First-principles data

| crystal | symmetry | system | functional | result | observed |
|---|---|---|---|---|---|
| titanium silicide Ti5Si3 | No. 193 | Cd replacing Si (CdSi), 1 in 12 | r2SCAN | a-axis length 7.483 Å; c-axis length 5.150 Å; average bond length at the dopant site (11 nearest neighbors) 2.798 Å; relative variation of the volume per atom 1.784 % | - |
| ilmenite-type LiNbO3 | No. 148 | Hg replacing Li (HgLi), 1 in 8 | r2SCAN | a-axis length 5.268 Å; c-axis length 14.63 Å; average bond length at the dopant site (6 nearest neighbors) 2.449 Å; relative variation of the volume per atom 5.189 % | - |
| Mn-Pd-Zn compound Mn3Pd4Zn | No. 139 | - | r2SCAN | a-axis length 4.088 Å; c-axis length 14.01 Å | - |
| scandium iron rhodium boride Sc2FeRh5B2 | No. 127 | - | PBEsol | a-axis length 9.174 Å; c-axis length 3.049 Å | a = 9.268, c = 3.057 Å (diffraction) |
| B3Si | No. 74 | - | r2SCAN | a-axis length 8.365 Å; unit cell dimension b 12.55 Å; c-axis length 6.206 Å | a = 8.39, b = 12.564, c = 6.213 Å (295 K, powder X-ray diffraction, on the paper's own axes) |
| cubic CaSiO3 perovskite | No. 221 | Co replacing Ca (CoCa), 1 in 7 | r2SCAN | a-axis length 3.561 Å | - |
| GeSe2 | No. 122 | Cu replacing Ge (CuGe), 1 in 10 | r2SCAN | a-axis length 5.941 Å; c-axis length 9.356 Å; average bond length at the dopant site (4 nearest neighbors) 2.341 Å; relative variation of the volume per atom -2.439 % | - |
| Ti-Co-Al compound Ti2Co3Al | No. 123 | - | r2SCAN | a-axis length 2.944 Å; c-axis length 8.796 Å | - |
| zirconium iridium antimonide Zr6IrSb2 | No. 157 | - | r2SCAN | a-axis length 7.865 Å; c-axis length 3.675 Å | - |
| Sr-Pd-Au-Ga compound Sr2Pd3AuGa4 | No. 115 | In replacing Ga (InGa) (site 1 of 3), 1 in 16 | r2SCAN | a-axis length 4.497 Å; c-axis length 10.15 Å; average bond length at the dopant site (4 nearest neighbors) 2.693 Å; relative variation of the volume per atom 0.972 % | - |
| nickel zinc nitride Ni6Zn2N | - | (111)-oriented film, about 12 Å thick (on the ordered crystal's own axes) | PBEsol | a-axis length 5.097 Å; mean nearest-neighbour distance 1.994 Å; thickness between the outermost atoms 10.75 Å | - |
| AgIn2AsSe2 | No. 119 | - | r2SCAN | a-axis length 4.273 Å; c-axis length 18.57 Å; density 5.588 g/cm³; mean nearest-neighbour distance 2.634 Å; shortest interatomic distance 2.629 Å | - |
| CaZn2AlSi | I-4m2 | - | r2SCAN | a-axis length 4.019 Å; c-axis length 11.22 Å | - |
| Y2Fe2CSi2 | No. 12 | Ga replacing Si (GaSi), 1 in 8 | r2SCAN | a-axis length 10.56 Å; unit cell dimension b 3.934 Å; c-axis length 6.743 Å; average bond length at the dopant site (3 nearest neighbors) 2.366 Å; relative variation of the volume per atom 0.850 % | - |
| gadolinium antimonide Gd5Sb3 | No. 193 | - | PBEsol | a-axis length 8.989 Å; c-axis length 6.263 Å | a = 8.975, c = 6.343 Å (D8_8) |
| Ge2N2O | Cmc21 | P substituting for N, 4.17% P | HSE06 | a-axis length 9.374 Å; unit cell dimension b 5.809 Å; c-axis length 5.164 Å; average bond length at the dopant site (3 nearest neighbors) 2.234 Å; relative variation of the volume per atom 1.156 % | - |